{"formula": "NaScTe2", "sg": "R-3m", "xc": "LDA", "volume [Å³/atom]": 27}
{"formula": "CdBeZn2S4", "sg": "I-42m", "xc": "PET-OMat-S (machine-learned potential)", "volume [Å³/atom]": 20}
{"formula": "Ag3Pd3InSb", "sg": "Imm2", "case": "under biaxial strain of -2.4% in the (010) plane", "xc": "r²SCAN", "volume [Å³/atom]": 17}
{"formula": "IrCo4NiGa2", "sg": "R-3m", "xc": "SevenNet-l3i5 (machine-learned potential)", "volume [Å³/atom]": 12}
{"formula": "Sc4Ge2N", "sg": "I4/mmm", "xc": "PBEsol", "volume [Å³/atom]": 18}
{"formula": "CuAg4Zn4", "sg": "I4/mmm", "xc": "MACE-MPA-0 (machine-learned potential)", "volume [Å³/atom]": 16}
{"formula": "MnCu2Ga", "sg": "P4/mmm", "xc": "r²SCAN-L", "remark": "not the ground state; doubtful: it relaxed to a cell whose proportions differ from the given one's by over 8%", "volume [Å³/atom]": 13}
{"formula": "Sr2UMgO6", "sg": "Fm-3m", "xc": "r²SCAN", "volume [Å³/atom]": 14}
{"formula": "MgCoGa", "sg": "P4/nmm", "xc": "HSE06", "volume [Å³/atom]": 16}
{"formula": "BaCo2Si", "sg": "P63/mmc", "case": "-3.6% biaxial strain in the (0001) plane", "xc": "PBEsol", "volume [Å³/atom]": 18}
{"formula": "TiMnV4Mo2", "sg": "Pmmn", "case": "under biaxial strain of -2.4% in the (001) plane", "xc": "r²SCAN", "volume [Å³/atom]": 14}
{"formula": "TiSiP", "sg": "P4/nmm", "case": "[110] axis strained uniaxially by +1.5%", "xc": "PBEsol", "volume [Å³/atom]": 15}
{"formula": "Ba2SiGeTe6", "sg": "P1", "xc": "r²SCAN", "volume [Å³/atom]": 38}
{"formula": "HfZr2PtTe8", "sg": "P2/m", "xc": "r²SCAN+D3(BJ)", "volume [Å³/atom]": 30}
{"formula": "MnNiGa2", "sg": "P4/mmm", "xc": "WC", "volume [Å³/atom]": 12}
{"formula": "CaYB2S6", "sg": "R-3", "case": "at 1.5 GPa", "xc": "PBEsol", "volume [Å³/atom]": 22}
{"formula": "C2N2S3", "sg": "Pnma", "case": "at 4 GPa", "xc": "HSE06+D3", "volume [Å³/atom]": 16, "measured": "C2N2S3 (Pnma) at ambient pressure: volume = 20.20 Å³/atom (diffraction)"}
{"formula": "Nb3MoN4", "sg": "P-6m2", "case": "under biaxial strain of +0.5% in the (0001) plane", "xc": "rev-vdW-DF2", "volume [Å³/atom]": 11}
{"formula": "Os2Co3Ge", "sg": "P-3m1", "xc": "BEEF-vdW", "remark": "doubtful", "volume [Å³/atom]": 13}
{"formula": "CsVCl6", "sg": "C2/m", "xc": "PBEsol", "volume [Å³/atom]": 29}
{"formula": "ScTaCoSi2", "sg": "C2/m", "xc": "r²SCAN", "volume [Å³/atom]": 15}
{"formula": "Pt3AuPd2Cu6", "sg": "I4mm", "case": "under biaxial strain of +3% in the (100) plane", "xc": "r²SCAN", "volume [Å³/atom]": 14}
{"formula": "Co4Ga3Al", "sg": "R-3m", "case": "at 3 GPa", "xc": "r²SCAN", "volume [Å³/atom]": 11}
{"formula": "Na3SiH7", "sg": "P4/mbm", "xc": "PBEsol", "volume [Å³/atom]": 10}